Ca8Sn15SiO40 (Cm) by HSE => ΔE<sub>f</sub> -2.02 eV per atom
HoMn2Ge2 (I4/mmm) by r²SCAN => ΔE<sub>f</sub> -0.58 eV per atom
Zr<sub>4</sub>GeN<sub>2</sub> (Cmcm) by r²SCAN => density ρ 7.09 g/cm3, E<sub>hull</sub> (compound itself excluded from the hull) 71 meV atom⁻¹, cohesion energy 6.59 eV per atom, total DOS at the Fermi energy 0.40 per eV per atom
kesterite SnBeCu<sub>2</sub>Se<sub>4</sub>, interstitial O atom (O<sub>i</sub>) by r2SCAN, against HSE06's band edges => acceptor ionization energy 0.70 eV, depth of the deepest CTL from the closest band edge 0.50 eV
Cr<sub>3</sub>V<sub>2</sub>Si<sub>3</sub>(010) slab (Ibam) by r²SCAN => surface energy γ 2.08 J m⁻²
beta-gallium monosulfide (P6<sub>3</sub>/mmc) by HSE06+D3 => computed lowest direct bandgap 2.76 eV, bandgap calculated with spin–orbit coupling (SOC) 2.18 eV, density ρ 4.05 g/cm3, E<sub>hull</sub> (compound itself excluded from the hull) -86 meV atom⁻¹ [experimental value: smallest direct gap 3.05 eV, band gap 2.5 eV, density 3.75 g/cm³ (hexagonal)]
Zn<sub>2</sub>HgSe<sub>3</sub> (Cc) by r2SCAN+D4 => elastic shear modulus 23 GPa, Young's modulus 62 GPa
Zr2GeTe (P63/mmc) by r²SCAN => mean atomic volume 22.7 Å3/atom